First-principles data

When ErIrSi (space group Pnma) is calculated with DFT-r2SCAN, the V/N is 17.4 A^3/atom. Experiment gives it a volume of 17.38 Å³/atom (diffraction).